Calculated properties

Task: estimate the r2SCAN meta-GGA result for KYMg$_4$S$_6$ [#166] (temperature: 300).
Answer: c-axis κ$_{lat}$ at room temperature from first-principles Boltzmann transport (r²SCAN) 3.25 W m⁻¹ K⁻¹

Task: estimate the r2SCAN meta-GGA result for beta-Y2Si2O7 [C2/m] (temperature: 300).
Answer: c-axis κ$_{lat}$ at room temperature from first-principles Boltzmann transport (r²SCAN) 8.38 W m⁻¹ K⁻¹ and lattice heat conductivity over linear thermal expansivity (λ$_{lat}$/α) at room temperature with the r2SCAN functional 4.95 MW/m
Experiment gives it a thermal conductivity of 5.4 W/(m K) (295 K).

Q: What does r2SCAN+rVV10 give for HgCdSe$_2$ [#115] (temperature: 300)?
A: The c-axis κ$_{lat}$ at room temperature from first-principles Boltzmann transport (r²SCAN) is 0.53 W m⁻¹ K⁻¹.

Q: What does r2SCAN+rVV10 give for Bi$_2$GaAsTe$_6$ [#146] (temperature: 300)?
A: The c-axis κ$_{lat}$ at room temperature from first-principles Boltzmann transport (r²SCAN) is 0.60 W m⁻¹ K⁻¹.